Relaxed structures from a DFT study of Pb on Si's site in Si2CN4 (Aea2)

They can include metastable forms and reference structures, such as a clean host or a free molecule. Learned potentials proposed many of the starting structures, and made any amorphous part.

A periodic cell (C24N96PbSi47, charge -1, atomic moments summing to 0.7 μB), relaxed in r2SCAN:
168
Lattice="0 -13.9259 0 0 0 -14.5487 10.9346 -6.963 -7.2743" pbc="T T T"
N 10.168 -16.997 -21.018
N 10.933 -20.397 -20.004
Si 7.639 -18.114 -19.392
Si 10.372 -16.766 -19.371
Si 8.743 -9.826 -19.404
C 8.126 -7.022 -19.167
N 8.342 -8.21 -19.14
N 7.875 -5.846 -19.142
N 10.63 -15.133 -18.973
C 10.91 -13.964 -18.998
N 7.528 -10.795 -18.65
N 10.262 -10.18 -18.663
N 8.871 -17.206 -18.605
Si 8.709 -16.795 -16.957
Si 7.681 -11.141 -16.973
Si 4.936 -9.807 -16.959
Si 10.406 -9.775 -16.994
Si 5.976 -4.165 -16.964
N 10.737 -8.139 -16.764
N 8.3 -15.168 -16.704
C 8.177 -13.969 -16.731
N 8.048 -12.769 -16.699
N 5.288 -8.177 -16.675
C 5.438 -6.982 -16.722
N 5.583 -5.786 -16.708
N 7.489 -17.755 -16.205
N 10.235 -17.115 -16.218
N 6.172 -10.768 -16.224
N 3.432 -10.209 -16.231
N 8.9 -10.164 -16.231
N 4.766 -3.192 -16.213
Si 10.387 -16.739 -14.553
Si 8.742 -9.787 -14.558
Si 7.644 -18.079 -14.529
Si 4.904 -16.747 -14.54
Pb 0.282 -11.846 -14.512
Si 6.011 -11.104 -14.541
Si 3.232 -9.912 -14.533
Si 2.23 -4.268 -14.537
N 5.247 -15.112 -14.283
N 10.734 -15.1 -14.301
C 5.441 -13.921 -14.303
C 10.916 -13.91 -14.33
N 5.635 -12.731 -14.266
N 2.769 -8.285 -14.286
N 8.358 -8.161 -14.312
C 2.741 -7.08 -14.325
C 8.182 -6.969 -14.301
N 2.725 -5.868 -14.309
N 8.003 -5.778 -14.229
N 0.074 -1.417 -14.247
N 6.136 -17.695 -13.785
N 8.868 -17.101 -13.811
N 7.535 -10.756 -13.8
N 4.817 -10.104 -13.817
N 10.255 -10.126 -13.798
N 0.683 -4.024 -13.795
N 3.394 -3.212 -13.793
N 2.2 -10.982 -13.738
C 0.01 -0.496 -13.44
Si 8.718 -16.728 -12.138
Si 2.252 -11.135 -12.068
Si 7.679 -11.087 -12.117
Si 10.415 -9.768 -12.119
Si 4.941 -9.745 -12.14
Si 0.553 -4.227 -12.09
Si 5.981 -4.112 -12.108
Si 3.247 -2.788 -12.13
N 2.87 -15.089 -11.893
N 8.313 -15.105 -11.889
C 8.179 -13.907 -11.886
N 5.334 -8.119 -11.882
N 10.803 -8.146 -11.857
C 5.461 -6.922 -11.879
N 8.04 -12.711 -11.824
N 5.59 -5.725 -11.811
C 2.776 -13.893 -11.748
N 0.249 -5.825 -11.663
N 2.699 -12.705 -11.541
N 7.505 -17.694 -11.371
N 10.236 -17.062 -11.417
N 0.712 -10.724 -11.359
N 6.165 -10.71 -11.382
N 3.441 -10.079 -11.361
N 8.9 -10.12 -11.368
N 2.055 -3.771 -11.364
N 4.771 -3.127 -11.373
Si 7.656 -18.066 -9.696
Si 10.405 -16.787 -9.715
Si 4.933 -16.699 -9.698
Si 0.544 -11.096 -9.697
Si 6.002 -11.067 -9.71
Si 8.761 -9.785 -9.682
Si 3.279 -9.733 -9.694
Si 2.216 -4.106 -9.687
C 10.923 -13.973 -9.473
C 0.002 -13.911 -9.478
C 5.467 -13.883 -9.463
C 8.207 -6.968 -9.454
N 10.75 -15.16 -9.411
N 5.31 -15.077 -9.429
N 0.198 -12.725 -9.382
N 5.63 -12.69 -9.432
N 8.43 -8.152 -9.404
N 2.914 -8.107 -9.403
C 2.764 -6.912 -9.427
N 7.986 -5.782 -9.441
N 2.62 -5.716 -9.381
N 7.515 -10.729 -8.952
N 4.799 -10.095 -8.951
N 6.144 -17.677 -8.948
N 8.897 -17.152 -8.938
N 2.054 -10.697 -8.947
N 10.259 -10.209 -8.941
N 0.696 -3.752 -8.948
N 3.419 -3.116 -8.942
Si 8.706 -16.739 -7.261
Si 2.208 -11.064 -7.278
Si 7.664 -11.117 -7.283
Si 10.448 -9.933 -7.254
Si 4.957 -9.755 -7.276
Si 0.536 -4.127 -7.279
Si 5.973 -4.12 -7.274
Si 3.258 -2.776 -7.263
N 8.16 -15.142 -7.122
C 8.097 -13.941 -7.099
N 2.867 -15.085 -6.977
C 2.73 -13.886 -7.027
N 2.593 -12.69 -7.014
N 8.014 -12.74 -7.024
N 5.348 -8.138 -6.983
C 5.446 -6.937 -7.043
N 0.161 -5.754 -7.027
N 5.539 -5.737 -7.042
N 7.489 -17.743 -6.519
N 0.689 -10.716 -6.534
N 6.161 -10.737 -6.525
N 8.904 -10.198 -6.525
N 3.439 -10.099 -6.544
N 2.049 -3.767 -6.528
N 4.771 -3.139 -6.514
Si 0.535 -11.081 -4.855
Si 6.007 -11.109 -4.852
Si 3.295 -9.773 -4.866
Si 2.201 -4.144 -4.858
Si 4.924 -16.742 -4.829
C 0.003 -13.91 -4.631
C 5.443 -13.924 -4.602
N 0.136 -12.713 -4.624
N 5.601 -12.73 -4.608
N 2.903 -8.157 -4.569
C 2.737 -6.965 -4.621
N 2.567 -5.772 -4.614
N 5.277 -15.116 -4.534
N 2.097 -10.779 -4.175
N 6.133 -17.714 -4.086
N 4.804 -10.13 -4.101
N 0.69 -3.791 -4.103
N 3.412 -3.194 -4.089
Si 2.227 -11.149 -2.492
Si 0.538 -4.197 -2.434
Si 3.241 -2.863 -2.405
C 2.726 -13.98 -2.214
N 2.616 -12.781 -2.228
N 0.153 -5.815 -2.204
N 2.829 -15.18 -2.136
N 0.695 -10.832 -1.901
N 2.051 -3.869 -1.665

A periodic cell (C24N96PbSi47, charge -2), relaxed in r2SCAN with forces of up to 0.12 eV/Å left:
168
Lattice="0 -13.9259 0 0 0 -14.5487 10.9346 -6.963 -7.2743" pbc="T T T"
N 10.778 -8.237 -21.482
N 10.15 -16.747 -21.023
Si 7.68 -18.049 -19.399
Si 10.354 -16.633 -19.386
Si 8.749 -9.767 -19.419
C 8.205 -6.956 -19.178
N 8.055 -5.76 -19.166
N 8.342 -8.153 -19.118
C 10.916 -13.887 -18.946
N 10.672 -15.057 -18.796
N 7.535 -10.745 -18.659
N 10.258 -10.123 -18.658
N 8.855 -17.09 -18.601
Si 7.687 -11.101 -16.984
Si 4.917 -9.825 -16.975
Si 10.406 -9.745 -16.989
Si 5.991 -4.173 -16.967
Si 8.698 -16.738 -16.945
C 5.459 -6.998 -16.756
C 10.915 -20.842 -16.747
C 8.18 -13.928 -16.703
N 8.098 -12.723 -16.722
N 5.295 -8.191 -16.734
N 10.764 -8.115 -16.724
N 5.627 -5.804 -16.724
N 8.264 -15.128 -16.623
N 7.497 -17.736 -16.205
N 10.225 -17.072 -16.214
N 6.169 -10.765 -16.235
N 3.411 -10.199 -16.245
N 8.898 -10.122 -16.228
N 4.768 -3.216 -16.216
Si 5.998 -11.104 -14.554
Si 3.208 -9.88 -14.551
Si 7.648 -18.068 -14.53
Si 4.915 -16.742 -14.547
Si 10.386 -16.732 -14.544
Si 8.739 -9.775 -14.549
Si 2.223 -4.203 -14.528
Pb 0.175 -11.964 -14.443
N 2.863 -8.209 -14.351
N 5.321 -15.123 -14.309
N 10.743 -15.1 -14.262
N 1.948 -13.947 -14.336
C 5.466 -13.926 -14.323
C 10.92 -13.909 -14.317
N 5.653 -12.736 -14.279
N 8.373 -8.149 -14.276
C 2.77 -7.011 -14.335
C 8.194 -6.957 -14.287
N 2.703 -5.8 -14.264
C 0.974 -0.708 -14.285
N 8.016 -5.767 -14.237
N 6.136 -17.708 -13.784
N 8.869 -17.093 -13.799
N 2.122 -10.858 -13.756
N 7.525 -10.748 -13.81
N 4.801 -10.113 -13.828
N 10.253 -10.132 -13.796
N 0.685 -3.906 -13.804
N 3.402 -3.158 -13.786
Si 4.926 -9.774 -12.151
Si 8.731 -16.744 -12.115
Si 2.192 -11.088 -12.118
Si 7.672 -11.1 -12.132
Si 10.417 -9.791 -12.112
Si 0.551 -4.143 -12.112
Si 5.99 -4.137 -12.108
Si 3.271 -2.75 -12.113
N 8.337 -15.117 -11.86
C 8.193 -13.922 -11.889
N 8.048 -12.725 -11.86
N 5.333 -8.151 -11.872
C 5.472 -6.955 -11.884
N 10.813 -8.174 -11.838
N 5.618 -5.759 -11.829
N 2.989 -15.061 -11.736
C 2.745 -13.874 -11.739
N 0.228 -5.745 -11.727
N 2.517 -12.697 -11.602
N 7.512 -17.713 -11.368
N 10.242 -17.101 -11.405
N 0.654 -10.686 -11.39
N 6.153 -10.741 -11.392
N 3.428 -10.105 -11.368
N 8.894 -10.141 -11.379
N 2.053 -3.724 -11.368
N 4.783 -3.163 -11.366
Si 7.681 -18.077 -9.689
Si 10.462 -16.867 -9.688
Si 4.943 -16.729 -9.695
Si 0.511 -11.055 -9.725
Si 6.001 -11.092 -9.716
Si 3.273 -9.751 -9.707
Si 8.76 -9.806 -9.693
Si 2.208 -4.105 -9.704
C 5.474 -13.912 -9.461
C 8.213 -6.984 -9.467
C 2.757 -6.926 -9.456
N 10.869 -15.226 -9.43
N 5.301 -15.103 -9.426
N 0.123 -12.683 -9.426
N 5.65 -12.72 -9.432
N 8.422 -8.17 -9.439
N 2.944 -8.115 -9.408
N 7.995 -5.798 -9.445
N 2.575 -5.733 -9.437
N 2.03 -10.696 -8.965
N 7.508 -10.738 -8.958
N 4.788 -10.127 -8.961
N 0.693 -3.742 -8.954
N 6.16 -17.7 -8.947
N 8.92 -17.158 -8.94
N 10.248 -10.236 -8.946
N 3.43 -3.157 -8.94
Si 8.706 -16.654 -7.282
N 7.975 -15.105 -7.329
Si 2.193 -11.078 -7.299
Si 7.678 -11.106 -7.282
Si 4.955 -9.775 -7.289
Si 10.426 -9.826 -7.265
Si 0.533 -4.124 -7.286
Si 6.006 -4.126 -7.27
Si 3.267 -2.801 -7.267
C 8.031 -13.913 -7.179
C 2.731 -13.906 -7.056
N 2.576 -12.711 -7.061
N 2.885 -15.102 -6.996
N 8.067 -12.717 -6.989
N 5.344 -8.152 -7.017
C 5.48 -6.953 -7.048
N 0.161 -5.753 -7.039
N 5.613 -5.756 -7.021
N 3.433 -10.123 -6.564
N 7.507 -17.69 -6.521
N 6.159 -10.751 -6.535
N 0.681 -10.731 -6.546
N 8.888 -10.151 -6.534
N 2.043 -3.774 -6.529
N 4.777 -3.17 -6.522
Si 0.537 -11.098 -4.864
Si 6.025 -11.121 -4.859
Si 3.29 -9.804 -4.881
Si 2.197 -4.17 -4.861
Si 4.933 -16.768 -4.84
N 0.157 -12.744 -4.683
N 5.275 -15.135 -4.567
C 5.484 -13.947 -4.622
N 5.692 -12.761 -4.612
N 2.953 -8.173 -4.602
C 2.748 -6.989 -4.649
N 2.549 -5.801 -4.643
C 0.018 -0.012 -4.646
N 2.075 -10.762 -4.182
N 6.151 -17.732 -4.094
N 4.794 -10.174 -4.114
N 0.687 -3.825 -4.099
N 3.43 -3.248 -4.104
N 2.819 -12.774 -2.474
Si 2.223 -11.184 -2.5
C 2.837 -13.972 -2.373
Si 0.537 -4.226 -2.42
Si 3.252 -2.869 -2.43
N 2.882 -15.175 -2.291
C 0.065 -7.068 -2.199
N 0.196 -5.863 -2.197
N 0.683 -10.989 -1.885
N 2.049 -3.842 -1.665

A periodic cell (C12N48PbSi23), relaxed in HSE06 with forces of up to 0.30 eV/Å left:
84
Lattice="10.9346 0 0 5.4673 -6.963 -7.2743 5.4673 6.963 -7.2743" pbc="T T T"
C 16.362 0.065 -14.369
C 10.766 -0.243 -14.012
N 10.489 0.874 -13.613
N 13.829 -1.117 -11.962
N 19.367 -1.158 -11.934
C 19.114 0.014 -11.916
N 18.847 1.179 -11.851
C 13.675 0.063 -11.811
N 13.514 1.239 -11.614
Si 7.736 -4.197 -9.805
Si 15.913 -2.817 -9.764
Si 13.178 -4.087 -9.705
Si 10.409 -2.779 -9.717
Si 16.936 2.77 -9.741
Si 11.475 2.868 -9.725
Si 8.69 4.102 -9.68
Si 14.249 4.208 -9.691
N 10.67 -1.124 -9.481
C 16.462 -0.049 -9.493
C 10.916 0.051 -9.493
N 16.521 1.145 -9.536
N 11.155 1.226 -9.458
N 16.407 -1.247 -9.4
N 17.081 -3.955 -9.222
N 11.668 -3.697 -8.964
N 8.906 -3.224 -8.972
N 7.508 3.083 -8.951
N 12.979 3.282 -8.975
N 15.732 3.717 -8.961
N 10.231 3.797 -8.967
N 14.423 -3.154 -8.943
Si 11.495 -4.089 -7.293
Si 8.768 -2.87 -7.284
Si 14.155 -2.689 -7.285
Si 7.703 2.73 -7.276
Si 13.14 2.903 -7.307
Si 15.943 4.02 -7.296
Si 10.382 4.199 -7.306
Pb 5.848 -4.421 -7.235
N 13.561 -1.115 -7.198
N 11.096 -5.716 -7.066
C 8.212 -0.073 -7.054
C 13.544 0.083 -7.141
N 5.571 5.599 -7.051
N 10.684 5.847 -7.082
N 8.252 -1.272 -7.039
N 8.169 1.127 -7.019
N 13.507 1.276 -7.046
N 11.639 3.287 -6.559
N 8.875 3.786 -6.562
N 14.403 3.817 -6.569
N 7.723 -3.942 -6.468
N 13.011 -3.759 -6.542
N 10.31 -3.09 -6.544
N 15.638 -2.856 -6.462
N 6.173 3.016 -6.525
Si 13.133 -4.138 -4.867
Si 10.437 -2.742 -4.859
Si 11.482 2.89 -4.895
Si 8.735 4.21 -4.901
Si 14.25 4.176 -4.901
Si 7.726 -4.111 -4.782
Si 4.892 -2.713 -4.781
Si 6.043 2.813 -4.825
C 10.955 0.071 -4.662
N 11.072 1.263 -4.689
N 10.837 -1.121 -4.589
C 5.453 0.043 -4.409
N 5.748 1.201 -4.445
N 5.156 -1.114 -4.302
N 13.035 3.193 -4.186
N 10.259 3.878 -4.172
N 6.164 -3.706 -4.128
N 11.625 -3.749 -4.119
N 3.407 -3.215 -4.068
N 8.922 -3.081 -4.094
N 7.548 3.248 -4.102
N 4.813 3.803 -4.122
N 2.673 1.141 -2.276
C 2.721 -0.059 -2.228
C 8.292 0.063 -2.162
N 8.068 1.24 -2.179
N 2.758 -1.254 -2.125
N 8.532 -1.112 -2.091

A periodic cell (C12N48PbSi23, charge -1, net moment 1 μB), relaxed in HSE06:
84
Lattice="10.9346 0 0 5.4673 -6.963 -7.2743 5.4673 6.963 -7.2743" pbc="T T T"
C 16.351 0.057 -14.388
C 10.966 -0.426 -13.529
N 10.916 0.563 -12.839
N 13.786 -1.114 -11.968
N 19.308 -1.187 -11.893
C 19.077 -0.009 -11.936
N 18.812 1.158 -11.934
C 13.702 0.075 -11.81
N 13.629 1.257 -11.602
Si 7.703 -4.172 -9.802
Si 15.907 -2.793 -9.754
Si 13.174 -4.077 -9.718
Si 10.402 -2.785 -9.734
Si 16.93 2.818 -9.746
Si 11.484 2.86 -9.729
Si 8.708 4.102 -9.704
Si 14.234 4.209 -9.706
N 10.682 -1.13 -9.516
C 10.925 0.045 -9.51
C 16.412 0.009 -9.509
N 16.511 1.203 -9.528
N 16.308 -1.181 -9.437
N 11.161 1.22 -9.438
N 17.104 -3.839 -9.222
N 11.657 -3.705 -8.982
N 8.911 -3.231 -8.989
N 14.397 -3.128 -8.968
N 7.507 3.114 -8.96
N 12.986 3.264 -8.972
N 10.238 3.793 -8.97
N 15.734 3.777 -8.97
Pb 5.742 -4.78 -7.271
Si 11.476 -4.087 -7.312
Si 8.707 -2.911 -7.294
Si 14.187 -2.723 -7.289
Si 7.695 2.728 -7.29
Si 13.139 2.889 -7.305
Si 15.94 4.053 -7.292
Si 10.377 4.187 -7.308
N 13.625 -1.128 -7.161
N 11.084 -5.724 -7.11
N 8.248 -1.276 -7.077
C 8.21 -0.08 -7.091
C 13.571 0.068 -7.12
N 8.179 1.125 -7.058
N 10.677 5.838 -7.078
N 13.499 1.263 -7.035
N 5.598 5.596 -7.024
N 12.991 -3.759 -6.56
N 10.28 -3.105 -6.565
N 11.632 3.274 -6.559
N 8.865 3.785 -6.566
N 14.393 3.817 -6.575
N 7.658 -3.958 -6.492
N 15.648 -2.977 -6.491
N 6.156 2.988 -6.543
Si 13.127 -4.141 -4.887
Si 10.421 -2.742 -4.887
Si 11.467 2.897 -4.885
Si 8.723 4.22 -4.906
Si 14.239 4.161 -4.905
Si 7.725 -4.12 -4.823
Si 4.911 -2.778 -4.838
Si 6.035 2.788 -4.84
C 10.927 0.08 -4.68
N 11.027 1.275 -4.67
N 10.821 -1.114 -4.644
C 5.453 0.015 -4.466
N 5.153 -1.142 -4.432
N 5.749 1.179 -4.426
N 13.038 3.157 -4.208
N 10.251 3.906 -4.179
N 6.186 -3.709 -4.115
N 11.627 -3.725 -4.131
N 3.423 -3.253 -4.082
N 8.915 -3.072 -4.109
N 7.541 3.234 -4.121
N 4.811 3.795 -4.142
C 2.709 -0.047 -2.253
N 2.598 1.148 -2.257
N 2.81 -1.241 -2.197
C 8.263 0.069 -2.18
N 8.09 1.256 -2.166
N 8.446 -1.115 -2.134

A periodic cell (C12N48PbSi23, charge -2), relaxed in HSE06 with forces of up to 0.16 eV/Å left:
84
Lattice="10.9346 0 0 5.4673 -6.963 -7.2743 5.4673 6.963 -7.2743" pbc="T T T"
C 16.365 0.04 -14.395
C 10.949 -0.546 -13.253
N 10.962 0.209 -12.346
N 13.83 -1.127 -11.991
N 19.175 -1.215 -11.877
C 19.048 -0.021 -11.931
N 18.849 1.161 -11.936
C 13.734 0.059 -11.827
N 13.682 1.242 -11.615
Si 7.671 -4.144 -9.79
Si 15.905 -2.789 -9.754
Si 13.165 -4.077 -9.733
Si 10.395 -2.78 -9.732
Si 11.502 2.834 -9.733
Si 16.936 2.854 -9.737
Si 8.737 4.118 -9.717
Si 14.237 4.204 -9.72
N 10.679 -1.136 -9.458
N 16.187 -1.129 -9.499
C 10.933 0.037 -9.472
C 16.367 0.051 -9.516
N 16.532 1.24 -9.479
N 11.177 1.209 -9.372
N 17.115 -3.763 -9.19
N 11.65 -3.715 -8.992
N 8.912 -3.233 -8.99
N 14.386 -3.142 -8.981
N 7.523 3.148 -8.97
N 13.007 3.243 -8.979
N 10.261 3.786 -8.981
N 15.749 3.837 -8.979
Pb 5.702 -4.988 -7.316
Si 11.478 -4.093 -7.319
Si 8.691 -2.93 -7.293
Si 14.211 -2.75 -7.294
Si 7.682 2.751 -7.301
Si 13.164 2.874 -7.307
Si 10.398 4.165 -7.316
Si 15.941 4.177 -7.294
N 13.63 -1.145 -7.178
N 11.087 -5.739 -7.121
N 8.254 -1.277 -7.074
C 8.174 -0.082 -7.099
C 13.59 0.05 -7.127
N 8.098 1.123 -7.075
N 5.474 5.751 -7.055
N 10.704 5.819 -7.081
N 13.532 1.246 -7.03
N 12.99 -3.768 -6.565
N 10.281 -3.117 -6.572
N 6.159 3.073 -6.558
N 11.646 3.249 -6.565
N 8.888 3.763 -6.573
N 14.395 3.82 -6.576
N 7.651 -3.981 -6.51
N 15.66 -3.018 -6.511
Si 7.729 -4.149 -4.851
Si 13.145 -4.139 -4.891
Si 4.941 -2.804 -4.878
Si 10.421 -2.765 -4.894
Si 6.016 2.817 -4.866
Si 11.475 2.877 -4.887
Si 8.736 4.203 -4.913
Si 14.22 4.159 -4.908
C 10.921 0.061 -4.686
N 11.011 1.256 -4.678
N 10.821 -1.133 -4.649
N 5.252 -1.163 -4.465
C 5.463 0.013 -4.522
N 5.67 1.199 -4.507
N 13.048 3.117 -4.218
N 10.258 3.881 -4.184
N 6.194 -3.749 -4.121
N 11.641 -3.73 -4.135
N 3.441 -3.237 -4.095
N 8.919 -3.096 -4.119
N 7.533 3.228 -4.138
N 4.801 3.82 -4.144
N 2.881 -1.215 -2.212
N 8.378 -1.128 -2.185
C 2.708 -0.027 -2.242
C 8.223 0.059 -2.216
N 2.526 1.158 -2.223
N 8.063 1.248 -2.196

A periodic cell (C12N48PbSi23, charge +1, net moment 1 μB), relaxed in HSE06 with forces of up to 0.29 eV/Å left:
84
Lattice="10.9346 0 0 5.4673 -6.963 -7.2743 5.4673 6.963 -7.2743" pbc="T T T"
C 16.361 0.046 -14.374
C 10.893 -0.293 -13.901
N 10.755 0.813 -13.385
N 13.796 -1.111 -11.969
N 19.361 -1.166 -11.9
C 19.103 0.005 -11.918
C 13.707 0.08 -11.944
N 18.835 1.171 -11.892
N 13.623 1.283 -11.889
Si 7.727 -4.203 -9.795
Si 15.901 -2.778 -9.765
Si 13.183 -4.078 -9.703
Si 10.421 -2.782 -9.732
Si 16.923 2.787 -9.742
Si 11.472 2.862 -9.715
Si 8.689 4.097 -9.689
Si 14.236 4.228 -9.673
N 10.67 -1.134 -9.456
C 10.935 0.037 -9.503
C 16.456 -0.026 -9.492
N 11.2 1.206 -9.501
N 16.498 1.167 -9.539
N 16.417 -1.223 -9.392
N 17.071 -3.925 -9.217
N 11.664 -3.708 -8.969
N 8.908 -3.218 -8.987
N 7.495 3.099 -8.951
N 12.974 3.282 -8.972
N 15.725 3.738 -8.96
N 10.221 3.777 -8.963
N 14.416 -3.124 -8.944
Pb 5.714 -4.543 -7.306
Si 11.495 -4.116 -7.306
Si 8.796 -2.804 -7.334
Si 14.142 -2.68 -7.284
Si 7.686 2.75 -7.281
Si 13.131 2.903 -7.302
Si 15.925 3.998 -7.289
Si 10.375 4.187 -7.304
N 11.109 -5.737 -7.08
N 13.578 -1.108 -7.142
C 13.554 0.091 -7.111
N 10.665 5.834 -7.076
N 8.231 -1.265 -7.01
C 8.186 -0.059 -7.042
N 8.154 1.132 -7.03
N 13.51 1.283 -7.039
N 5.594 5.572 -7.048
N 11.628 3.276 -6.551
N 8.862 3.787 -6.559
N 14.388 3.824 -6.561
N 7.635 -3.807 -6.48
N 12.998 -3.755 -6.546
N 10.273 -3.147 -6.543
N 15.634 -2.916 -6.473
N 6.158 2.994 -6.52
Si 13.12 -4.144 -4.872
Si 10.431 -2.741 -4.862
Si 11.471 2.89 -4.885
Si 8.73 4.203 -4.9
Si 14.241 4.172 -4.888
Si 7.716 -4.062 -4.755
Si 4.884 -2.734 -4.793
Si 6.041 2.793 -4.817
N 10.826 -1.117 -4.665
C 10.939 0.078 -4.68
N 11.047 1.27 -4.65
N 5.147 -1.125 -4.372
C 5.457 0.03 -4.423
N 5.767 1.187 -4.402
N 13.027 3.179 -4.175
N 10.257 3.902 -4.171
N 6.165 -3.703 -4.119
N 11.616 -3.74 -4.121
N 3.404 -3.232 -4.073
N 8.913 -3.052 -4.083
N 7.546 3.247 -4.101
N 4.813 3.796 -4.129
N 2.783 -1.247 -2.158
C 2.71 -0.054 -2.196
N 2.621 1.148 -2.165
N 8.498 -1.098 -2.084
C 8.302 0.083 -2.141
N 8.135 1.272 -2.131

A periodic cell (C12N48PbSi23, charge +2), relaxed in HSE06:
84
Lattice="10.9346 0 0 5.4673 -6.963 -7.2743 5.4673 6.963 -7.2743" pbc="T T T"
C 16.451 0.021 -14.302
N 19.209 1.308 -12.013
C 13.709 0.032 -11.872
C 19.123 0.098 -11.902
N 13.343 1.187 -11.883
N 14.041 -1.118 -11.838
N 19.137 -1.09 -11.791
N 10.22 -2.982 -11.318
N 17.051 3.05 -11.329
Si 7.844 -4.365 -9.775
Si 13.082 -4.122 -9.662
Si 16.922 2.604 -9.661
Si 14.219 4.167 -9.672
Si 15.885 -3.026 -9.623
Si 10.332 -2.742 -9.612
Si 11.462 2.845 -9.648
Si 8.68 4.062 -9.574
N 16.628 0.908 -9.463
N 11.184 1.186 -9.512
C 16.587 -0.295 -9.385
C 10.876 0.035 -9.38
N 16.567 -1.51 -9.273
N 10.561 -1.114 -9.228
N 17.037 -4.498 -9.145
N 11.583 -3.707 -8.91
N 14.382 -3.28 -8.863
N 8.8 -3.232 -8.908
N 7.488 3.023 -8.882
N 12.965 3.27 -8.921
N 15.71 3.64 -8.939
N 10.221 3.735 -8.88
N 16.45 -5.557 -8.62
N 16.411 6.071 -7.8
Si 15.92 4.266 -7.369
Si 11.447 -4.11 -7.24
Si 8.651 -2.819 -7.238
Si 14.198 -2.706 -7.222
N 13.85 -1.04 -7.223
Si 7.657 2.813 -7.176
Si 13.209 2.94 -7.247
Si 10.423 4.163 -7.228
C 13.769 0.151 -7.107
N 11.236 -5.768 -6.986
N 8.244 -1.205 -6.952
N 13.702 1.348 -6.967
N 10.744 5.808 -7.022
C 8.042 -0.019 -6.906
N 7.829 1.162 -6.808
N 7.486 -3.854 -6.473
N 12.913 -3.607 -6.465
N 10.161 -3.235 -6.484
N 11.685 3.24 -6.484
N 6.189 3.457 -6.469
N 8.927 3.751 -6.462
N 14.405 4.046 -6.539
N 15.611 -3.077 -6.349
Pb 5.15 -5.272 -5.922
Si 7.662 -4.092 -4.774
Si 13.12 -4.038 -4.815
Si 10.407 -2.869 -4.811
Si 11.512 2.769 -4.846
Si 5.964 3.014 -4.809
Si 8.779 4.157 -4.793
Si 14.176 4.266 -4.823
Si 4.859 -2.586 -4.744
N 10.872 -1.26 -4.585
C 11.04 -0.072 -4.645
N 11.226 1.115 -4.643
N 5.533 1.384 -4.649
C 5.394 0.2 -4.545
N 5.249 -0.989 -4.394
N 6.095 -3.706 -4.078
N 8.889 -3.169 -4.052
N 13.029 3.175 -4.097
N 3.361 -3.08 -3.987
N 7.482 3.307 -4.041
N 10.26 3.662 -4.035
N 2.975 1.05 -2.363
N 8.52 -1.14 -2.152
C 2.91 -0.135 -2.15
C 8.176 0.012 -2.223
N 7.858 1.167 -2.245
N 2.83 -1.296 -1.882
C 11.122 0.172 -1.038

A periodic cell (C12N48PbSi23, charge +1, net moment 1 μB), relaxed in HSE06:
84
Lattice="10.9346 0 0 5.4673 -6.963 -7.2743 5.4673 6.963 -7.2743" pbc="T T T"
C 16.449 0.023 -14.301
N 19.184 1.299 -12.016
N 14.012 -1.111 -11.856
C 13.7 0.043 -11.867
C 19.122 0.093 -11.902
N 13.355 1.205 -11.856
N 19.148 -1.095 -11.786
N 10.222 -2.987 -11.32
N 17.057 3.047 -11.328
Si 7.777 -4.35 -9.746
Si 13.085 -4.124 -9.668
Si 16.917 2.594 -9.655
Si 14.231 4.16 -9.661
Si 15.919 -3.104 -9.618
Si 10.326 -2.748 -9.617
Si 11.464 2.858 -9.643
Si 8.677 4.078 -9.574
N 16.631 0.896 -9.467
N 11.171 1.198 -9.506
C 16.577 -0.314 -9.4
C 10.876 0.041 -9.388
N 16.541 -1.526 -9.299
N 17.033 -4.484 -9.194
N 10.574 -1.113 -9.245
N 11.586 -3.703 -8.91
N 14.389 -3.303 -8.866
N 8.802 -3.226 -8.907
N 7.489 3.027 -8.886
N 12.97 3.266 -8.913
N 15.714 3.635 -8.934
N 10.221 3.749 -8.876
N 16.538 -5.575 -8.469
N 16.378 6.057 -7.7
Si 15.932 4.335 -7.379
Si 11.45 -4.104 -7.241
Si 8.652 -2.819 -7.241
Si 14.212 -2.722 -7.232
N 13.855 -1.052 -7.235
Si 7.644 2.825 -7.179
Si 13.219 2.94 -7.238
Si 10.423 4.162 -7.22
C 13.769 0.139 -7.115
N 11.23 -5.764 -6.991
N 13.693 1.335 -6.972
N 10.747 5.81 -7.015
N 8.25 -1.199 -6.949
C 8.047 -0.012 -6.909
N 7.834 1.168 -6.816
N 7.495 -3.848 -6.454
N 12.917 -3.608 -6.466
N 10.163 -3.232 -6.482
N 11.687 3.24 -6.483
N 6.181 3.459 -6.475
N 8.92 3.757 -6.466
N 14.411 4.04 -6.537
N 15.621 -3.086 -6.354
Pb 5.22 -5.301 -6.006
Si 7.664 -4.075 -4.756
Si 13.128 -4.045 -4.816
Si 10.417 -2.867 -4.806
Si 11.508 2.777 -4.834
Si 5.961 3.015 -4.82
Si 8.777 4.163 -4.795
Si 14.176 4.259 -4.825
Si 4.863 -2.604 -4.749
C 11.041 -0.071 -4.661
N 11.213 1.113 -4.692
N 5.536 1.38 -4.657
N 10.886 -1.262 -4.584
C 5.387 0.197 -4.56
N 5.235 -0.993 -4.419
N 6.113 -3.676 -4.059
N 13.025 3.184 -4.093
N 8.902 -3.163 -4.044
N 3.366 -3.085 -3.985
N 7.478 3.308 -4.046
N 10.25 3.677 -4.05
N 2.977 1.072 -2.358
N 7.844 1.161 -2.258
N 8.504 -1.147 -2.16
C 2.9 -0.112 -2.153
C 8.168 0.007 -2.231
N 2.824 -1.28 -1.896
C 11.063 0.154 -1.009
